In the lab, GeSb2Te4 (phase not stated) shows a formation enthalpy of -92 kJ/mol.
Q: What does DFT-LDA give for GeSb2Te4 in I-4m2 (remark: doubtful: it includes the strain energy of another functional's geometry)?
A: The formation energy is 0.01 eV per atom.

In experiments on unstrained Pt (Fm-3m), the volume is 15.08 Å³/atom (diffraction).
Task: estimate the DFT (PBE) result for Pt (biaxial ε∥ = -0.8%, (001) plane).
Answer: volume 15.6 Å³ per atom

Task: estimate the r2SCAN+D3(BJ) result for As2Te in P4/nmm.
Answer: density of states within about 0.2 eV of the Fermi level 0.287 states/eV per atom

Task: estimate the DFT (PBE) result for ordered GaP0.2As0.8 in I-4.
Answer: formation energy -0.37 eV per atom

Measurements on AgAlS2 (I-42d) find a volume of 20.80 Å³/atom (diffraction).
Task: estimate the PBE+D3(BJ) result for chalcopyrite AgAlS2 in I-42d.
Answer: volume 21.2 Å³ per atom

Q: What does PET-MAD-S 1.6 (machine-learned potential) give for Al3Ga3N4P2 in Cm (biaxial ε∥ = -3.6%, (001) plane)?
A: The volume is 12.9 Å³ per atom.

Task: estimate the DFT (PBE) result for MoSi2Zr in R-3m (remark: without LO-TO splitting).
Answer: highest zone-center phonon frequency 348 cm⁻¹

Task: estimate the r2SCAN meta-GGA result for W3Mo in R-3m (+1% biaxial strain in the (0001) plane).
Answer: lattice constant a 9.051 Å, lattice constant c 2.723 Å, density 16.70 g/cm³, mean distance to the nearest neighbour 2.723 Å, shortest distance from W to its first shell of neighbours 2.723 Å and longest distance from W to its first shell of neighbours 2.766 Å